Calculated properties

Formula & Symmetry & Case & Theory & Remark & Result & expt. \\
\hline
KNaPdH2 & P4/nmm & - & HSE06 & - & magnetization M 0.00 μB per atom & - \\
TaNi6In & P4/mmm & - & r²SCAN & - & compression modulus 204 GPa & - \\
LuAl3Se6 & P622 & - & r2SCAN+rVV10 & - & magnetization M 0.00 μB per atom & - \\
CrNbO$_4$ & Cmmm & - & r²SCAN & - & magnetization M 0.00 μB per atom & - \\
NaHoF$_4$ & P3 & - & HSE06 & 4f levels left out & calculated lowest direct bandgap 9.78 eV & - \\
LiOH & P4/nmm & compare: structure & PBEsol & - & volume calculated with the PBEsol functional 8.84 Å³ per atom; E$_{form}$ at the PBEsol level -1.587 eV per atom & volume = 9.08 Å³/atom (diffraction), formation enthalpy = -484.93 kJ/mol (298.15 K) \\
K$_2$LiCoCl$_6$ & Fm-3m & - & r2SCAN+rVV10 & - & magnetization M 0.00 μB per atom & - \\
CrSb$_3$O$_6$ & C2 & - & r2SCAN+U & the magnetic order is undecided & magnetization M 0.00 μB per atom & - \\
K$_2$BaPo$_2$ & P-3m1 & - & r²SCAN & - & formation energy from the elements -1.37 eV per atom & - \\
Hg$_2$Au$_4$S$_3$ & Ibam & - & r2SCAN+rVV10 & - & formation energy from the elements -0.07 eV per atom & - \\
Na$_2$Pb$_2$S$_3$ & R-3m & - & r2SCAN+rVV10 & - & average volume per atom 25.8 Å³ per atom & - \\
Be$_2$(PO$_4$)F & P2$_1$ & - & r²SCAN & - & magnetization M 0.00 μB per atom & - \\
Mn$_3$PtGe & P2$_1$3 & - & r²SCAN & - & mass density 9.39 g/cm³; formation energy with respect to competing phases 69 meV per atom; atomisation energy per atom 4.20 eV per atom; density of states at the Fermi level 0.68 per eV per atom & - \\
Rb2PaF7 & C2/c & - & HSE06 & - & calculated bandgap 6.40 eV & - \\
Cs$_2$Ag$_3$InTe$_4$ & P4$_2$/mcm & - & r2SCAN+rVV10 & - & formation energy from the elements -0.65 eV per atom & - \\
SrFeH8 & I-4m2 & - & r²SCAN & - & formation energy from the elements -0.21 eV per atom & - \\